First-principles data

* NbW₂Al₆ (space group #21): r2SCAN density of states within about 0.2 eV of the Fermi energy 0.715 states/eV per atom
* HfCrN₂ (space group #187): r2SCAN+rVV10 density of states within about 0.2 eV of the Fermi energy 0.314 states/eV per atom, mean Fermi velocity ⟨vF⟩ 2.817 10⁵ m/s, spin polarisation of the electronic states near the Fermi level 57.97 %, maximum local spin moment 2.685 μB
* B2 AuZn (space group Pm-3m), +2% biaxial strain in the (001) plane: AM05 density of states within about 0.2 eV of the Fermi energy 0.230 states/eV per atom, mean Fermi velocity ⟨vF⟩ 14.87 10⁵ m/s, average in-plane stress (tensile positive) 1.238 GPa
* Pt₂GeSi (space group #26), -0.75% isotropic strain within the (001) plane: PBEsol density of states within about 0.2 eV of the Fermi energy 0.253 states/eV per atom
* ReSSe, atomically thin sheet: revPBE density of states within about 0.2 eV of the Fermi energy 0.855 states/eV per atom
* Mg₄CuSe₅ (space group #139): PBEsol density of states within about 0.2 eV of the Fermi energy 0.317 states/eV per atom
* ScNbH₂ (space group #47), +3.6% isotropic strain within the (100) plane: PBEsol density of states within about 0.2 eV of the Fermi energy 0.472 states/eV per atom
* MgCu2-type ScAl₂: SCAN density of states within about 0.2 eV of the Fermi energy 0.556 states/eV per atom
* Na₂Ni₂CS (space group #99): PBE density of states within about 0.2 eV of the Fermi energy 0.439 states/eV per atom
* LaRu₂BiO₆ (space group #155): PBE density of states within about 0.2 eV of the Fermi energy 0.621 states/eV per atom, spin polarisation of the electronic states near the Fermi level -43.97 %, maximum local spin moment 0.584 μB
* CdNiSeTe (space group R3m): revTPSS density of states within about 0.2 eV of the Fermi energy 1.002 states/eV per atom, mean Fermi velocity ⟨vF⟩ 3.716 10⁵ m/s
* Ti2ZrMoSi4 (space group Pm), +1.2% uniaxial strain along [100]: PBE density of states within about 0.2 eV of the Fermi energy 0.559 states/eV per atom, strain energy 1.681 meV/atom, axial stress under uniaxial loading (tensile positive) 2.980 GPa
* NbWTe₄, atomically thin sheet: PW91 density of states within about 0.2 eV of the Fermi energy 0.652 states/eV per atom
* Nb₄AsP₃ (space group #5), (010) plane strained biaxially by +2.25%, remaining dimensions unchanged: PBEsol (remark: doubtful) density of states within about 0.2 eV of the Fermi energy 0.130 states/eV per atom
* TaGe₂ (space group #139), lattice parameters set to WGe₂ values: PBE+SOC density of states within about 0.2 eV of the Fermi energy 0.263 states/eV per atom, mean Fermi velocity ⟨vF⟩ 8.040 10⁵ m/s
* WZrS₄ (space group #187), lattice parameters set to WMoS₄ values: PBE+rVV10L (remark: doubtful) density of states within about 0.2 eV of the Fermi energy 0.178 states/eV per atom
* α-NiS (space group #194): BLYP density of states within about 0.2 eV of the Fermi energy 0.724 states/eV per atom, mean Fermi velocity ⟨vF⟩ 3.066 10⁵ m/s
* CoCuAl (space group #216), +1% isotropic strain within the (111) plane: PW91 density of states within about 0.2 eV of the Fermi energy 1.096 states/eV per atom, mean Fermi velocity ⟨vF⟩ 2.489 10⁵ m/s, spin polarisation of the electronic states near the Fermi level -50.61 %, maximum local spin moment 0.906 μB
* GdZnTl (space group #194), +0.8% isotropic strain within the (0001) plane: PBE+U (remark: doubtful) density of states within about 0.2 eV of the Fermi energy 0.452 states/eV per atom, spin polarisation of the electronic states near the Fermi level -11.59 %
* PdHfO3 (space group R-3): PW91 density of states within about 0.2 eV of the Fermi energy 1.082 states/eV per atom
* Zr₄PtZn (space group #12): WC density of states within about 0.2 eV of the Fermi energy 0.700 states/eV per atom
* Ti₂TaAl₃ (space group #47), +3% isotropic strain within the (100) plane: PBEsol density of states within about 0.2 eV of the Fermi energy 0.714 states/eV per atom, strain energy 23.59 meV/atom, average in-plane stress (tensile positive) 7.693 GPa
* KLaHf₂Se₆ (space group #123), lattice parameters set to KLaRu₂Se₆ values: PBE (remark: doubtful) density of states within about 0.2 eV of the Fermi energy 0.049 states/eV per atom
* TiSnSe₄ (space group #156), lattice parameters set to TiSnS₄ values: LDA density of states within about 0.2 eV of the Fermi energy 0.270 states/eV per atom
* W₄Pt₃ (space group #107): PBE density of states within about 0.2 eV of the Fermi energy 0.620 states/eV per atom
* Mo: r2SCAN+rVV10 density of states within about 0.2 eV of the Fermi energy 0.559 states/eV per atom, mean Fermi velocity ⟨vF⟩ 8.463 10⁵ m/s, G_Hill 131.2 GPa, VRH-averaged elastic modulus E 340.2 GPa, elastic modulus C11 506.1 GPa, elastic modulus C12 166.1 GPa; vs experimental value: shear modulus 117 GPa (297 K), Young's modulus 325 GPa (bcc, 298 K), C11 463 GPa (bcc, single crystal, 300 K), C12 158 GPa (single crystal, 300 K)
* SrNbO₃ (space group #63), 5 GPa: RPBE density of states within about 0.2 eV of the Fermi energy 0.338 states/eV per atom
* Re₂Pb (space group #139): PBE density of states within about 0.2 eV of the Fermi energy 0.690 states/eV per atom, mean Fermi velocity ⟨vF⟩ 4.540 10⁵ m/s
* LaGeGa (space group #119): r2SCAN+SOC density of states within about 0.2 eV of the Fermi energy 0.352 states/eV per atom
* TaReMo2P4 (space group Pmm2): r2SCAN density of states within about 0.2 eV of the Fermi energy 0.343 states/eV per atom
* AsTe (space group #225), (111) plane strained biaxially by +1%, remaining dimensions unchanged: r2SCAN (remark: doubtful) density of states within about 0.2 eV of the Fermi energy 0.506 states/eV per atom, mean Fermi velocity ⟨vF⟩ 15.19 10⁵ m/s
* MgHfInC (space group #187): PBEsol density of states within about 0.2 eV of the Fermi energy 0.289 states/eV per atom